First-principles data

formula  symmetry  system  lab value  theory  remark  result
ZrSiO  P4/nmm  -  -  DFT-r2SCAN  -  bulk modulus 184 GPa
Sc₄N₃ (scandium nitride)  Cmmm, No. 65  -  -  DFT-r2SCAN  -  formation energy -1.85 eV/atom
B6 Cd1 Hf2 Mg2 Pd1  P3m1, No. 156  (0001) slab  -  DFT-r2SCAN  -  surface energy 0.83 J/m2
Pt2 Se2 Si1 Sn1  P2₁, No. 4  temperature: 900, bands: hse06, carriers: holes, doping: 19  -  phonons at Γ and the response to a field (r²SCAN+rVV10)  -  static permittivity, as AMSET was given it 23.8; polar phonon's effective energy 26 meV
K₂Al₄SnTe₈ (potassium aluminum tin telluride)  P4, No. 75  -  -  DFT-r2SCAN  -  formation energy -0.70 eV/atom
Al₂Ta₆O₁₁ (aluminum tantalum oxide)  P3̄m1, No. 164  -  -  fully quasi-harmonic phonons in HSE06 (with r²SCAN's k-mesh correction)  -  mean linear thermal expansion at 300 K in the full quasi-harmonic approximation by HSE06 3.9 10⁻⁶/K
Ta₂Nb₆O (tantalum niobium oxide)  I4/mmm, No. 139  (101) slab  -  DFT-r2SCAN  -  surface energy 2.16 J/m2
copper(II) hexafluorotitanate  P1̄, No. 2  -  -  r²SCAN+U  -  net magnetic moment 0.00 μB/atom
Cu3 I1 In7 Te12 Tl1  R3, No. 146  (022̄1) slab  -  r²SCAN+rVV10  may be polar  surface energy 0.47 J/m2
antimony(III) oxyfluoride  P2₁2₁2₁, No. 19  -  -  r²SCAN+D4  -  bulk modulus 18 GPa
magnesium silver antimonide  P4̄3m, No. 215  -  -  DFT-r2SCAN  -  net magnetic moment 0.00 μB/atom
arsenic(V) oxide  P2₁/c, No. 14  -  As2O5 (P212121): volume = 12.07 Å³/atom (diffraction)  DFT-HSE06  -  volume 11.4 Å³/atom
NiGeO3  C2/c  temperature: 300  -  Boltzmann equation in the hybrid HSE06  without scattering by spins  mean lattice thermal conductivity at 300 K by the Boltzmann equation in HSE06 11.20 W/(m K); lattice thermal conductivity in its worst direction at 300 K by the Boltzmann equation in HSE06 8.26 W/(m K); ratio of the best direction's lattice thermal conductivity to the worst's at 300 K by the Boltzmann equation in HSE06 1.95
BiRuO₄ (bismuth ruthenium oxide)  P2₁/c, No. 14  -  -  PBEsol+U, on the structure from r²SCAN+U  -  electronic permittivity 18.05
β-V2O5  P21/m  (001) surface  -  r²SCAN+rVV10  -  ionization energy 9.09 eV
ReOs2Al3Ge2  P4/mmm  (001) surface  -  DFT-r2SCAN  -  surface energy 1.71 J/m2
Bi2 Hf2 Ir3 Sb1 Ti1  I4̄m2, No. 119  -  -  DFT-r2SCAN  -  calculated least direct gap 0.51 eV
B2 Be1 C1 N4  Pmn2₁, No. 31  -  -  DFT-r2SCAN  -  shear modulus 354 GPa; Young's modulus 800 GPa
NiAs-type scandium monotelluride  -  -  -  r²SCAN+rVV10  -  shear modulus 39 GPa; Young's modulus 98 GPa
Fe-Pd compound Fe₂Pd  I4/mmm, No. 139  (101) slab  -  DFT-r2SCAN  -  surface energy 1.87 J/m2
BeGeAs2  I-42d  -  -  r²SCAN with the gap of HSE06, with independent particles  -  film's extinction coefficient k at 365 nm 1.22; film's refractive index n at 365 nm 3.84
TiTaO₄ (titanium tantalum oxide)  Cmmm, No. 65  -  -  DFT-r2SCAN  -  density 7.18 g/cm³; energy above competing phases -7 meV/atom; cohesive energy 7.15 eV/atom; states at Fermi level 0.24 per eV per atom
Ca-Hf-Sn compound CaHf₂Sn₄  I4/mmm, No. 139  -  -  DFT-r2SCAN  -  net magnetic moment 0.00 μB/atom
Rb₆O (rubidium oxide)  Cmmm, No. 65  -  -  optB86b-vdW  -  net magnetic moment 0.00 μB/atom
2H-barium nickelate  P6₃/mmc, No. 194  temperature: 600, bands: hse06, carriers: electrons, doping: 19  -  strained cells' levels (r²SCAN, without spin-orbit coupling)  -  electrons' deformation potential 1.4 eV
Zr2Nb2Zn  I4/mmm  -  -  DFT-r2SCAN  -  volume 19.2 Å³/atom
MgSc₅O₈ (magnesium scandium oxide)  R3̄m, No. 166  -  -  DFT-r2SCAN  -  formation energy -3.54 eV/atom
S5 Sb2 Ti1  C2/m, No. 12  -  -  r²SCAN+D4  -  shear modulus 14 GPa; Young's modulus 34 GPa
Mn-Ni-Al compound MnNiAl₂  P4/mmm, No. 123  -  -  DFT-r2SCAN  -  density 5.48 g/cm³; energy above competing phases 9 meV/atom; cohesive energy 4.26 eV/atom; states at Fermi level 0.46 per eV per atom
copper monosulfide  F4̄3m, No. 216  -  CuS (P63/mmc): cohesive energy = 668 kJ/mol (heats of formation); CuS (covellite, P63/mmc): density = 4.67 g/cm³  DFT-r2SCAN  -  density 4.61 g/cm³; energy above competing phases 15 meV/atom; cohesive energy 3.70 eV/atom; states at Fermi level 0.82 per eV per atom
Ca₂ZrN₂ (calcium zirconium nitride)  P3̄m1, No. 164  -  -  DFT-r2SCAN  -  shear modulus 36 GPa; Young's modulus 94 GPa
Cd1 Cs1 Rb1 Sn1 Te4  I222, No. 23  -  -  r²SCAN+rVV10  -  formation energy -0.81 eV/atom